DFT results

With r2SCAN+rVV10, we obtain for In₂Ta₃HS₆ (No. 165) a volumetric mass density of 6.59 g/cm^3, an E_coh of 5.23 eV atom⁻¹ and a total DOS at the Fermi energy of 0.126 per eV per atom.
With HSE06, we obtain for TaSbO₅ (No. 9) a calculated smallest direct gap of 4.09 eV.
With r2SCAN, we obtain for Cd₂SnGeN₄ (No. 31) a shear modulus G of 59 GPa and a Young's modulus of 156 GPa.
With r2SCAN+U, we obtain for LiCa₇Fe₈Te₈O₄₈ (No. 1) a ΔH_f of -1.75 eV atom⁻¹.
Calculations on mercury(II) molybdate (HgMoO₄) (No. 15) with r2SCAN yield an average volume per atom of 13.8 Å³ per atom. Experimentally, HgMoO4 (C2/c) has a volume of 13.58 Å³/atom (diffraction).
With r2SCAN+U, we obtain for K₂Ni₂O₃ (No. 199) a shear modulus G of 6 GPa and a Young's modulus of 16 GPa.
With r2SCAN, we obtain for TiMo₂B₄(0 0 1) (No. 71) a work function of 4.09 eV.
With r2SCAN+U+rVV10, we obtain for Fe9Si13O29(OH)9N (P1) a calculated band gap of 2.82 eV.